First-principles data

PdLaSi (No. 109)
functional: r²SCAN+D3(BJ)-ATM
computed band gap: 0.00 eV

Zn₄Ca₅Sr(101) slab (No. 123), 10.8 Å film
functional: HSE
computed band gap: 0.00 eV

MoZnF₆(11-20) slab (No. 148), 10.4 Å film
functional: HSE
computed band gap: 1.44 eV

VS₂H (No. 160)
functional: HSE06+D3(BJ)
computed band gap: 1.51 eV

TaTi₅(10-10) slab (No. 189), 4.3 Å film
functional: HSE
computed band gap: 0.00 eV

Zn₂Au₂Pd₅(010) slab (No. 12), 7.9 Å film
functional: HSE
computed band gap: 0.00 eV

GaCd₂AgS₄(100) slab (No. 121), 8.6 Å film
functional: GGA-PBEsol
computed band gap: 1.38 eV
measured: bulk GaCd2AgS4 (Pmn21): band gap = 2.28 eV (single crystal, 297 K, optical absorption edge)

Hf₃Se₂ (No. 139), nanosheet, 3 layers
functional: HSE06+D3(BJ)
computed band gap: 0.00 eV